Computed values

Cu₂SrB₂O₆ [I4/mcm]
functional: DFT (PBE)
remark: not the ground state
largest spin moment on one atom: 0.019 μB

Ge₃Si₅ [Pm]
functional: DFT (PBE)
shortest distance from Ge to its first shell of neighbours: 2.399 Å
longest distance from Ge to its first shell of neighbours: 2.488 Å

Ga₂InAlO₆ [Cm]
functional: MACE-MPA-0 (machine-learned potential)
bulk modulus: 138 GPa

cubic HgCsCl₃
functional: DFT-LDA
volume: 28.0 Å³ per atom
lab value: volume = 32.20 Å³/atom (diffraction)

Co2PtSi6 [P-3m1]
functional: MACE-MPA-0 (machine-learned potential)
shear modulus (Hill average): 48.85 GPa
Young's modulus (Hill average): 133.9 GPa
elastic constant C11: 245.6 GPa
elastic constant C12: 130.0 GPa
elastic constant C13: 137.0 GPa
elastic constant C33: 259.1 GPa

rutile niobium dioxide, 3 GPa
functional: r2SCAN meta-GGA
volume: 11.6 Å³ per atom
lab value: NbO2 (I41/a) at ambient pressure: volume = 11.71 Å³/atom (diffraction)

AuB₃O₆ [C2]
functional: MACE-MPA-0 (machine-learned potential)
lowest optical phonon at the zone centre (negative if imaginary): 104.4 cm⁻¹

CaAl2Si2-type Cd₂BaAs₂ [P3̄m1]
functional: DFT (PBE)
elastic constant C44: 22.60 GPa
Poisson's ratio (Hill average): 0.256
longitudinal speed of sound in a polycrystal: 3.642 km/s
transverse speed of sound in a polycrystal: 2.085 km/s
elastic Debye temperature: 225.9 K